Computed values

Calculations on Sr4TeSe3 [Imma] with DFT-r2SCAN yield a volume of 33 Å³/atom.
With DFT-r2SCAN, we obtain for BaCaAl4O8 [Pm] (-2.25% biaxial strain in the (100) plane) a volume of 11 Å³/atom.
With DFT-PBEsol, we obtain for hafnium gold nitride (Hf₃AuN) [Pm-3m] (+2% (110) biaxial strain) a volume of 17 Å³/atom.
With rev-vdW-DF2, we obtain for SnP [P-3m1] a volume of 25 Å³/atom.
With DFT-r2SCAN, we obtain for Ag₂SnSbSe₄ [P2/m] (-1.2% (001) biaxial strain) a volume of 23 Å³/atom.
Calculations on C₃₀H₃₆Br₂N₂O₄ [P-1] with rVV10 yield a volume of 9 Å³/atom. As measured, it has a volume of 9.52 Å³/atom (153 K, diffraction).
With MS-PBEl, we obtain for Ba2SrCaP2O [Cmme] a volume of 28 Å³/atom.
With rev-vdW-DF2, we obtain for titanium niobium molybdenum sulfide (TiNb₂MoS₈) [Imm2] (pressure: 0.5 GPa) a volume of 19 Å³/atom.